In₄Ga₃AlN₈ [P3m1] | MACE-MPA-0 (machine-learned potential) | lowest zone-center optical phonon frequency (negative if imaginary): 40.43 cm^-1
NiO (nickel oxide) [Fm-3m] | DFT-PBE (remark: not the ground state; doubtful) | electron spin polarization in an energy window around E_F: 9.08 % | VRH shear modulus G: 50.18 GPa | E_VRH: 136.9 GPa | elastic modulus C11: 221.7 GPa | elastic modulus C12: 141.9 GPa | elastic modulus C44: 58.50 GPa [measured: shear modulus 84 GPa (298 K, fully dense), Young's modulus 231.9 GPa (single crystal, 298 K), C11 334 GPa (read from graph), C12 125 GPa, C44 105 GPa]